First-principles data

## Cd4S2SeTe (I-4m2)
MACE-MPA-0 (machine-learned potential) results
lowest ω_opt(Γ) (< 0 if imaginary): -35.58 1/cm

## ordered Mg0.5Zn0.5O (R3m), +1% (10-10) biaxial strain
PBE results
lowest ω_opt(Γ) (< 0 if imaginary): 116.8 1/cm
mean high-frequency relative permittivity: 3.850
n_avg (long-wavelength limit, mean over directions): 1.962

## WSSe (P-6m2), -2.4% biaxial strain in the (0001) plane
GFN1-xTB (tight binding) results
lowest ω_opt(Γ) (< 0 if imaginary): 17.58 1/cm

## MoS2, sheet, +0.8% in-plane uniaxial strain perpendicular to the shortest lattice vector
PBEsol results
lowest ω_opt(Γ) (< 0 if imaginary): 284.7 1/cm

## alpha-cristobalite SiO2 (P41212)
PBEsol results
lowest ω_opt(Γ) (< 0 if imaginary): 45.42 1/cm
mean high-frequency relative permittivity: 2.254
expt.: electronic permittivity = 2.2 (along c)

## rock-salt TiN, +1.5% axial strain in the [110] direction
GFN1-xTB (tight binding) results
lowest ω_opt(Γ) (< 0 if imaginary): 274.9 1/cm

## MoMnN (I-4m2)
MACE-MPA-0 (machine-learned potential) results
lowest ω_opt(Γ) (< 0 if imaginary): 124.8 1/cm

## ordered Si0.5Sn0.5 (P63mc)
CHGNet 0.3.0 (machine-learned potential) results
lowest ω_opt(Γ) (< 0 if imaginary): -30.02 1/cm

## cubic PbTiO3 (Pm-3m)
BLYP results
lowest ω_opt(Γ) (< 0 if imaginary): -212.1 1/cm

## ordered W0.25Mo0.75S2 (Cm), +1% axial strain in the [001] direction
PBE+D3(BJ) results
lowest ω_opt(Γ) (< 0 if imaginary): 34.90 1/cm
mean high-frequency relative permittivity: 12.83
n_avg (long-wavelength limit, mean over directions): 3.582

## hcp Hf (P63/mmc)
optB88-vdW results
lowest ω_opt(Γ) (< 0 if imaginary): 68.42 1/cm

## PtCuGa (F-43m)
PET-OMat-S (machine-learned potential) results
lowest ω_opt(Γ) (< 0 if imaginary): 109.2 1/cm

## ordered HgS0.25Se0.5Te0.25 (P3m1)
PET-MAD-S 1.6 (machine-learned potential) results
lowest ω_opt(Γ) (< 0 if imaginary): 19.46 1/cm

## RuWO5 (Amm2)
SevenNet-l3i5 (machine-learned potential) results
lowest ω_opt(Γ) (< 0 if imaginary): 81.62 1/cm

## ordered PbHf0.5Ti0.5O3 (I4mm)
PBEsol results
lowest ω_opt(Γ) (< 0 if imaginary): -36.45 1/cm
mean high-frequency relative permittivity: 6.908
n_avg (long-wavelength limit, mean over directions): 2.628
birefringence n_∥ − n_⊥ relative to the optic axis: -0.055

## Li2PdAl (F-43m)
PBEsol results
lowest ω_opt(Γ) (< 0 if imaginary): 204.9 1/cm